First-principles data

Within r2SCAN+rVV10, ordered In0.5Ga0.25Al0.25P (P2221, No. 17) is found to have a ΔEf of -0.48 eV atom⁻¹.
Within r²SCAN, LuNi (Cmcm, No. 63) is found to have a ΔEf of -0.45 eV atom⁻¹. Experiment gives LuNi (Pnma) a formation enthalpy of -95 kJ/mol (give or take 0.023, by high-temperature direct synthesis calorimetry).
SrSiN2 (C2/c) was studied in r²SCAN, where its ΔEf equals -1.35 eV atom⁻¹.
Within r²SCAN, Zr4TiCN4 (I4/m, No. 87) is found to have a ΔEf of -1.74 eV atom⁻¹.
NaSnP (P63mc, No. 186) was studied in r2SCAN+rVV10, where its ΔEf equals -0.40 eV atom⁻¹.
NaH2S3 (P1, No. 1) was studied in r2SCAN+rVV10, where its ΔEf equals -0.42 eV atom⁻¹.
Within GGA-PBEsol, NbAs (niobium arsenide) (Pmmn, No. 59) is found to have a ΔEf of -0.73 eV atom⁻¹.
Y7ThN8 (P4/mmm, No. 123) was studied in r²SCAN, where its ΔEf equals -1.94 eV atom⁻¹.
SrTi4(PO4)6 (R-3) was studied in r2SCAN+U, where its ΔEf equals -2.92 eV atom⁻¹.
Within r²SCAN, NaSc3Hf2N6 (P-3m1) is found to have a ΔEf of -1.93 eV atom⁻¹.
WRe2Co (Cmcm, No. 63) was studied in r²SCAN, where its ΔEf equals 0.12 eV atom⁻¹.
Within r²SCAN, Cs2Cd3S4 (Ibam, No. 72) is found to have a ΔEf of -1.00 eV atom⁻¹.
NdAsSe (P21/m, No. 11) was studied in r2SCAN+rVV10, where its ΔEf equals -1.72 eV atom⁻¹.
TaNi2Te2 (Pnma) was studied in optB88-vdW, where its ΔEf equals -0.34 eV atom⁻¹.
rock-salt yttrium nitride was studied in HSE, where its ΔEf equals -1.81 eV atom⁻¹. Measurements on YN (Fm-3m) find a formation enthalpy of -299.2 kJ/mol (cubic, 298 K).
Within r2SCAN+rVV10, Li2CdTiTe4 (I-42m, No. 121) is found to have a ΔEf of -0.77 eV atom⁻¹.
Within r²SCAN, CaCdGe2N4 (I-4, No. 82) is found to have a ΔEf of -0.41 eV atom⁻¹.
Within r²SCAN, NaZn2BeGaSe5 (P212121, No. 19) is found to have a ΔEf of -0.88 eV atom⁻¹.
Zr2VCo2IrGeBi2 (Imm2, No. 44) was studied in r²SCAN, where its ΔEf equals -0.40 eV atom⁻¹.
Within r²SCAN, Rb5AgP2 (P63/mmc) is found to have a ΔEf of -0.35 eV atom⁻¹.
Within r2SCAN+rVV10, In19As14Te7 (P31m, No. 157) is found to have a ΔEf of -0.36 eV atom⁻¹.
Within r²SCAN, Cs2TaF7 (P1) is found to have a ΔEf of -3.44 eV atom⁻¹.
BaNb4O6 (P4/mmm, No. 123) was studied in r²SCAN, where its ΔEf equals -2.67 eV atom⁻¹.
BiMgTaO6 (P42nm) was studied in r²SCAN, where its ΔEf equals -2.24 eV atom⁻¹.